Simulation summary

[DFT-PBEsol] TaNb6Co6 [R-3m] (remark: without LO-TO splitting): highest phonon wavenumber at q = 0 (without LO–TO splitting) = 310 1/cm
[DFT-PBEsol] BaCaAg2Zn2 [#12], Mg_Ca defect, 1 out of 4: electronic density of states near the Fermi level (within about 0.4 eV) = 0.579 states/eV per atom
[DFT-PBEsol] ScPt2In, (110) film, about 9 Å thick, with Mg for the outermost In: mean nearest-neighbor separation = 2.702 Å, vertical height h between the lowest and highest atoms = 7.243 Å, separation between a replacement atom and the closest atom in the rest of the thin film = 2.769 Å
[optB88-vdW] Hf5C4N(001) surface [#87], 9.2 Å slab: work function = 3.86 eV
[r2SCAN+rVV10] Pb2SSe [Pmmm], neutral Se-on-Pb antisite (next to 6 Se), 24-atom cell (remark: doubtful): total spin moment per cell = 0.217 Bohr magnetons, largest single-site spin moment (m_max) = 0.079 Bohr magnetons
[hybrid DFT (HSE06)] Th2S3-type Ti2O3 [Pnma], Pb substituting for Ti (site 2 of 2), 1 in 16 (remark: doubtful: it includes the strain energy of another functional's geometry): substitution energy = 8.18 eV
[hybrid DFT (HSE06)] YAuSi, (001)-oriented slab, thickness ≈ 12 Å, indices referred to the ordered cell: electronic density of states near the Fermi level (within about 0.2 eV) = 0.448 states/eV per atom
[hybrid DFT (HSE06)] Gd2O2Te [I4/mmm], (101) surface, 3.7 Å film: magnetic moment per atom = 2.80 μB per atom
[DFT (r2SCAN)] BaAgSn(100) surface [#129], 7.3 Å slab: specific surface energy = 0.63 J m⁻²
[DFT (r2SCAN)] Bi2O2S [#58]: length of lattice vector a = 3.923 Å, b-axis length = 11.97 Å, unit-cell edge length c = 3.853 Å, theoretical density = 8.849 g/cm³, mean nearest-neighbor separation = 2.373 Å, S–neighbour distance averaged over the 20 closest atoms = 3.515 Å [experimental value: a = 3.874 Å (X-ray diffraction, on the paper's own axes)]
[HSEsol] Mg2Ir3Sb, (10-10)-oriented slab, slab thickness of about 8 Å, indexed in the ordered cell, Mg atoms nearest the surface replaced with Zn: work function = 4.96 eV
[PET-OMAD-S (machine-learned potential)] Cu4In3Sn [#25], Hg_In defect (site 2 of 3), 1 out of 12: substitution energy = 0.25 eV
[hybrid DFT (HSE06)] Sr3Mg2 [P4/mbm], K substituting for Sr (14-fold site), 1 in 24: electronic density of states near the Fermi level (within about 0.4 eV) = 0.867 states/eV per atom
[r2SCAN+D3(BJ)] CsBH4(001) surface [#216], 10.8 Å slab: specific surface energy = 0.14 J m⁻²
[DFT (r2SCAN)] Sr2Ir3AgSn4 [#115], Cu_Ag defect, 1 out of 4: substitution energy = -0.07 eV
[DFT-PBEsol] RhAg8 [#139]: electronic density of states near the Fermi level (within about 0.4 eV) = 0.446 states/eV per atom, modulus of rigidity (Hill average) = 37.72 GPa, Young's modulus (Voigt–Reuss–Hill average) = 103.3 GPa, C11 = 201.2 GPa, C12 = 79.79 GPa, C13 = 115.8 GPa